formula  space group  measured  theory  result
LiEuO₂  Pnma, No. 62  -  r²SCAN  principal component of the electric field gradient at the lithium site -0.28 ×10²¹ V/m²; Li-site field-gradient asymmetry parameter 0.09; absolute value of eQV_zz/h at the lithium nucleus 0.268 MHz; frequency of the uppermost Li NQR line 0.134 MHz
cobalt(III) phosphate  C222₁, No. 20  CoPO4 (Pnma): ordered moment = 3.1 μB (for Co, neutron powder diffraction)  HSE06  max abs(m) in Co atomic spheres 2.98 μB; max abs(m) in O atomic spheres 0.13 μB
scheelite-type sodium lanthanum tungstate  I4̄, No. 82  -  r²SCAN  bulk modulus 72 GPa
C₈H₆FNO  P2₁, No. 4  -  r2SCAN+rVV10  number of electrons in occupied 2p states per N atom 3.7; N 2p-band center vs. VBM (occupied states) -6.51 eV; number of electrons in occupied 2p states per F atom 5.3; F 2p-band center vs. VBM (occupied states) -6.33 eV
WFeSi  F4̄3m, No. 216  -  r²SCAN  E_f -0.2 eV per atom
lead hexaaluminate  P6₃/mmc, No. 194  -  r²SCAN  nearest-neighbour Al–O distance 1.76 Å; nearest-neighbour Pb–O distance 2.76 Å
Fr₂NaBiI₆  Fm3̄m, No. 225  -  r2SCAN+rVV10 shifted to the HSE06 gap  absorption threshold for vertical transitions at α = 10 μm⁻¹ 3.38 eV; 589 nm absorption coefficient due to k-conserving transitions 0.00 per μm; ideal solar cell efficiency for a 0.5 μm thick absorber with direct absorption only 2.2 %
Ba2Pd5P  I4mm  -  r²SCAN  interband contribution to ε_2 at 3 eV 9.5; interband contribution to ε_2 at 5 eV 5.9